First-principles data

Ni3Ru3Fe2 (Pmmm) (+2.4% uniaxial strain along [010], other dimensions held) was studied in r2SCAN meta-GGA, where its electronic density of states near the Fermi level (within about 0.2 eV) equals 0.808 states/eV per atom, its spin polarization ratio near the Fermi energy equals -5.93 % and its largest atomic spin magnetic moment equals 2.945 μB.
ordered Sn0.1Ge0.2Si0.7 (R3m) (+2.25% biaxial strain in the (0001) plane) was studied in DFT (PBE), where its out-of-plane strain normal to (0001) equals -0.823 %.
wurtzite ZnS (started as wurtzite) was studied in WC (remark: doubtful: it includes the strain energy of another functional's geometry), where its E − E(P63mc, form 1) equals 1.86 meV/atom.
Zr2SrPbO6 (Amm2) was studied in HSE06@PBE, where its calculated smallest valence-to-conduction band gap at the same k-point equals 5.057 eV.
InZnScO4 (R3m) was studied in DFT-LDA, where its formation energy per atom equals -2.45 eV/atom.
AlB2-type YB2 was studied in DFT (PBE), where its V/N equals 12.0 Å^3/atom. Experimentally, YB2 (P6/mmm) has a volume of 11.98 Å³/atom (diffraction).
Within r2SCAN meta-GGA, PbFe2SnO6 (Fm-3m) is found to have a calculated band gap Eg of 0.00 eV.
Within DFT (PBEsol), ordered SnGe0.5Si1.5N4 (Pm) (+0.5% biaxial strain in the (001) plane) is found to have a V/N of 12.7 Å^3/atom.